Computed values

Within LDA, VNbC(11-20) surface (P3m1, #156) (film thickness 7.5 Å) is found to have a mean density of states in a window of roughly ±0.2 eV centred on E_F of 0.784 states/eV per atom.
Within PET-OMat-S (machine-learned potential), NbTiGe₂Si₂(1 0 0) surface (C2, #5) (film thickness 6.4 Å) is found to have a γ_surf of 1.63 J/m².
A 2D form of Sb₂Se₂Te (R-3m, #166) (layer count 2) was studied in PBE+D3(BJ), where its average nearest-neighbor distance equals 2.875 angstrom, its thickness between the outermost atoms equals 16.69 angstrom and its average interlayer distance d equals 9.553 angstrom.
A sheet of CuSnO2 (P4mm) (1 layer) was studied in LDA, where its E_form equals -0.86 eV atom⁻¹.
A sheet of 2H-VS2 (P63/mmc) (2 layers) was studied in PBE+D3(BJ), where its mean density of states in a window of roughly ±0.2 eV centred on E_F equals 0.352 states/eV per atom, its spin polarization near the Fermi level equals -23.10 % and its maximum local spin moment equals 0.790 Bohr magnetons.
Within LDA, a 2D form of ordered Hf₀.₇₅Zr₀.₂₅SSe (P3m1, #156) (1-layer-thick film) is found to have an EA of 5.41 eV.
IrSrP (P2₁3, #198) was studied in vdW-DF, where its mean density of states in a window of roughly ±0.4 eV centred on E_F equals 0.245 states/eV per atom.
A thin (001)-oriented layer of lead(II) sulfide (slab thickness of about 12 Å) was studied in rVV10, where its unit-cell parameter a equals 4.174 angstrom, its average nearest-neighbor distance equals 2.821 angstrom and its thickness between the outermost atoms equals 9.004 angstrom.
Experimentally, Ti (phase not stated) has a mean surface energy of 1.7 J/m² (high temperature, printed temperature unit doubtful). Within GGA-PBEsol, fcc titanium(0 0 1) surface (film thickness 14.2 Å) is found to have a γ_surf of 1.78 J/m².
A V_{Ge}⁰ center (site 3 of 3) in Ge₇SeTe₆ (R3, #146) (28-atom host supercell, chemical potentials taken from the elemental phases) was studied in GGA-PBEsol, where its formation energy E_f equals 0.30 eV.
As measured, undoped WSe2 (2H, P63/mmc) has a band gap of 1.2 eV. Within GFN1-xTB (tight binding), Te substituting for Se in 2H-WSe2 (P63/mmc) (1 in 16) is found to have a calculated widest band gap in the vicinity of the Fermi level of 1.096 eV and a calculated energy separation between the highest filled and lowest empty states of 1.096 eV.
ordered In₀.₆Ga₀.₄P₀.₆As₀.₄ (Imm2, #44) was studied in PET-MAD-S 1.6 (machine-learned potential) (remark: without LO-TO splitting), where its highest phonon wavenumber at q = 0 (without LO–TO splitting) equals 348 1/cm.